- C15 ZrCo2 (Fd-3m): vdW-DF2 site-resolved spin magnetic moment of Zr 0.07 μB, site-resolved spin magnetic moment of Co 0.30 μB
- Rb2TeI6 (Fm-3m): DFT (LDA) cell parameter a 11.261 angstrom
- orthorhombic CsCdAuS$_2$ (No. 67): revTPSS formation enthalpy -0.69 eV/atom
- orthorhombic Cr$_7$C$_3$: r2SCAN+D4 average volume per atom 9.2 Å³ per atom [experimental value: volume = 9.63 Å³/atom (diffraction)]